DFT results

* CuScAsCl (R3m): PBE+D3(BJ) mean Fermi velocity 2.906 10⁵ m/s, spin polarisation near the Fermi level 19.47 %, largest spin moment on one atom 0.254 μB
* CaPbZr2O6 (Pmm2): PBEsol lattice constant a 4.060 Å, lattice constant b 8.157 Å, lattice constant c 4.289 Å, density 6.146 g/cm³, mean distance to the nearest neighbour 2.106 Å
* cubic double perovskite Ba2CdOsO6, under 3 GPa: PBEsol lattice constant a 8.221 Å, density 8.048 g/cm³, mean distance to the nearest neighbour 2.138 Å, mean distance from the Cd site to its 6 nearest neighbours 2.203 Å; vs experiment: Ba2CdOsO6 (double perovskite, Fm-3m) at ambient pressure: a = 8.363 Å
* ZrTe2 (zirconium ditelluride), two-dimensional structure, ε_biax = -0.75% in plane: PET-OMAD-S (machine-learned potential) lowest optical phonon at the zone centre (negative if imaginary) 99.34 cm⁻¹
* NbAl12 (Im-3): revTPSS density of states within about 0.4 eV of the Fermi level 0.465 states/eV per atom
* Al2AsN (P-4m2): SevenNet-l3i5 (machine-learned potential) (remark: doubtful: it relaxed to a cell whose proportions differ from the given one's by over 8%) volume 15.9 Å³/atom
* L12 lanthanum tristannide (Pm-3m), uniaxial strain ε = +0.75% along [001]: PET-MAD-S 1.6 (machine-learned potential) volume 27.2 Å³/atom; vs experiment: unstrained LaSn3 (Pm-3m): volume 27.17 Å³/atom (diffraction)
* InGaAl2P4 (P-4m2): GFN1-xTB (tight binding) volume 22.7 Å³/atom